First-principles data

At the G0W0 with spin-orbit coupling level, Hg₅Re₂O₁₀ (P2₁/c) shows a calculated band-gap energy of 2.89 eV.
According to DFT-HSE06, BiCdO2Br (I4mm) has a calculated band-gap energy of 2.65 eV. As measured, BiCdO2Br (alloy, I4/mmm) has a band gap of 2.76 eV (nanostructure, diffuse reflectance).
According to DFT-r2SCAN, LiBaAlF6 (F-43m) has a magnetic moment per atom of 0.00 μ_B/atom.
At the DFT-r2SCAN level, Y₈Ge₅C₂ (I-4) shows an atomic volume of 22.1 A^3/atom.
According to DFT-r2SCAN, PtSn3S2 (R32) has a magnetic moment per atom of 0.00 μ_B/atom.
According to r²SCAN+D4, 1T-HfS2 (P-3m1) has a lattice contribution to the thermal conductivity along the least conducting axis at 300 K, calculated by solving the BTE with the r²SCAN functional of 2.00 W/mK, an average phonon broadening relative to mode frequency at 300 K from the BTE with the r2SCAN functional of 2.9 %, a ratio of the largest to the smallest principal lattice thermal conductivity at 300 K in r2SCAN with van der Waals interactions of 9.4, a phonon mean free path at 50% cumulative lattice thermal conductivity at 300 K (BTE, r2SCAN) of 84.8 nm, a Tr(κL)/3 of the isotopically pure material at 300 K (BTE, r2SCAN functional) of 13.21 W/mK and a maximum over directions of the lattice thermal conductivity (LTC) at 300 K using r²SCAN with a dispersion correction of 18.7 W/mK.
According to r²SCAN+rVV10, LiBePO4 (Pna21) has a static dielectric constant κ of 5.3.
According to a learned potential, on a structure that the potential relaxed and DFT didn't, ordered Mg₀.₅Hg₀.₅Pt (P4/mmm) has a mean atomic volume of the structure optimised with a machine-learned potential and not with DFT of 16.02 A^3/atom, an E_f (MLIP energy and geometry, not DFT-relaxed) of -0.515 eV per atom and a ML-potential decomposition energy (negative if stable, structure relaxed by the potential and not by DFT) of 1 meV per atom.
At the anisotropic Eliashberg theory in r²SCAN level, C15 CaPt₂ shows an anisotropic Eliashberg Tc (r2SCAN) of 0.8 K.
According to DFT-r2SCAN, BiNbO₄ (I4₁/a) has an atomic volume of 13.4 A^3/atom. Experiment gives BiNbO4 (P-1) a volume of 13.55 Å³/atom (diffraction).
At the r²SCAN+rVV10 level, Li3Lu2Te4 (R-3m) shows a magnetic moment per atom of 0.00 μ_B/atom.
At the r²SCAN, of the electrons alone, at long wavelengths level, CaSnTe2 (Pm) shows a birefringence δ of 0.517 and a refractive index n of 4.530.
According to DFT-PBEsol, YPd₂Be₅ (P-6m2) has an atomic volume of 11.9 A^3/atom.
At the DFT-r2SCAN level, ThCr2Si2-type SrCo₂Si₂ shows an atomic volume of 16.5 A^3/atom.
According to r²SCAN+rVV10, beta-AgI has a ΔEf of -0.25 eV per atom. Experimentally, it has a formation enthalpy of -14.91 kcal/mol (iodargyrite, 298 K).
At the DFT-r2SCAN level, KBeAs (P63/mmc) shows a D_calc of 3.01 g cm⁻³ and a cohesive energy of 3.04 eV per atom.
According to r²SCAN, of the electrons alone, at long wavelengths, CaMgZr₂N₄ (R-3m) has a refractive index n of 2.849 and a birefringence δ of 0.357.
According to DFT-r2SCAN, LiThPd2As2 (P63/mmc) has a magnetic moment per atom of 0.00 μ_B/atom.
According to DFT-PBE, LuZn2In2 (I4/mmm) has a ΔEf of -0.16 eV per atom.
According to r²SCAN+rVV10, NaLi₃Zn₂Cl₈ (P2₁/m) has a D_calc of 2.59 g cm⁻³, an energy relative to competing phases of 5 meV per atom and a cohesive energy of 3.25 eV per atom.
According to isotropic Eliashberg theory in PBEsol, Zr3Zn (P4/mmm) has a superconducting Tc within the isotropic approximation to Eliashberg theory of 4.5 K.
At the DFT-PBE level, Y₃Os₈B₆ (Fmmm) shows a magnetic moment per atom of 0.00 μ_B/atom.
At the DFT-r2SCAN level, AgCrSe₂ (R-3m) shows a highest magnetic moment on any atom of 3.01 μB, a μ0M of 0.00 T and an energy of the lowest non-ferromagnetic order relative to the ferromagnetic state of -5.1 meV per magnetic atom. In experiments on AgCrSe2 (hexagonal delafossite-type, polar R3m), the saturation moment per atom is 0.7 μB (single crystal, in a saturating field, pulsed-field magnetization). In experiments on AgCrSe2 (layered R3m, ordered Ag), the ordered moment is 2.58 μB (for Cr, 1.5 K, neutron powder diffraction).
At the DFT-r2SCAN level, ScCoBC (P4/nmm) shows a ΔEf of -0.49 eV per atom.
At the r²SCAN+rVV10 level, NaGaSe2 (Fdd2) shows a K0 of 28 GPa.
According to DFT-HSE06, baddeleyite-type LuOF has a calculated smallest valence-to-conduction band separation at the same k-point of 6.55 eV.
According to DFT-HSE06, rhombohedral LaAlO₃ (R-3c) has a calculated smallest valence-to-conduction band separation at the same k-point of 5.37 eV. Experimentally, it has a band gap of 5.6 eV (single crystal, optical measurement).
According to DFT-PBEsol, Ho2CBi (P63/mmc) has a mean linear thermal expansion coefficient at 300 K (full QHA, PBEsol) of 17.4 ppm/K and a proportion of the expansion from γ > 0 modes offset by γ < 0 modes at 300 K in PBEsol of 0.0 %.
At the r²SCAN, from the optical spectrum level, Pd₂Tl (P6₃/mmc) shows a plasma frequency of the conduction electrons of 5.28 eV.
According to AMSET (r²SCAN's bands fitted to HSE06's, with spin-orbit coupling), α-PdCl₂ has a Seebeck coefficient calculated with AMSET at 300 K and a hole concentration of 10¹⁹ cm⁻³ of 445 μV/K, an AMSET electrical conductivity at 300 K for a hole concentration of 10¹⁹ cm⁻³ of 15 S/cm, an AMSET-calculated p-type mobility at 300 K along the axis with the second-highest mobility of 13 cm²/(V s), an intrinsic hole–polar-phonon scattering rate at 300 K of 60.6 per ps and a POP share of the total hole scattering rate at 300 K (pure crystal) of 94 %.
According to r²SCAN+rVV10, averaged at 300 K, Si₇PH₇ (P1) has an average hole effective mass of 0.42 mₑ.
According to r²SCAN+rVV10, Li₂Si₄O₉ (P2) has a lowest optical phonon frequency at Γ of 73 cm⁻¹ and a frequency of the highest optical mode at the Γ point (LO–TO splitting included) of 1211 cm⁻¹.